{"formula": "AlAs2In5P4", "sg": "P1", "case": "+0.5% equibiaxial strain in (010)", "xc": "r²SCAN", "volume per atom [Å³/atom]": 26}
{"formula": "Hf2InSi2", "sg": "Immm", "xc": "r²SCAN", "volume per atom [Å³/atom]": 18}
{"formula": "AsIn3N2", "sg": "I4/mmm", "xc": "r²SCAN", "volume per atom [Å³/atom]": 16}
{"formula": "CCa4Fe4N3P4", "sg": "I4mm", "xc": "SevenNet-l3i5 (machine-learned potential)", "volume per atom [Å³/atom]": 14}
{"formula": "Ba2O4Si", "sg": "P21/m", "case": "-2.4% equibiaxial strain in (100)", "measured": "unstrained Ba2O4Si (Pnma): volume 15.84 Å³/atom (diffraction)", "xc": "MACE-MPA-0+D3(BJ) (machine-learned potential)", "volume per atom [Å³/atom]": 17}
{"formula": "CuPt-ordered In0.5Ga0.5Sb", "xc": "LDA", "volume per atom [Å³/atom]": 31}
{"formula": "O6PbSn2Zr", "sg": "P4mm", "xc": "MACE-MPA-0+D3(BJ) (machine-learned potential)", "volume per atom [Å³/atom]": 14}
{"formula": "coesite (O2Si)", "case": "+2% equibiaxial strain in (100)", "measured": "unstrained O2Si (C2/c): volume 11.39 Å³/atom (diffraction)", "xc": "non-SCC DFTB (tight binding)", "volume per atom [Å³/atom]": 11}
{"formula": "Ir2NiW3", "sg": "P4/mmm", "xc": "MS-B86bl", "volume per atom [Å³/atom]": 14}
{"formula": "ScV2BSi", "sg": "Cmcm", "xc": "PBE", "volume per atom [Å³/atom]": 15}
{"formula": "Hf5Si3", "sg": "P63/mcm", "xc": "PET-MAD-S 1.6 (machine-learned potential)", "volume per atom [Å³/atom]": 18}
{"formula": "GeSc2Se4", "sg": "P1", "case": "ordered P1 structure with 50% unlike-atom pairs", "xc": "HSE06", "volume per atom [Å³/atom]": 24}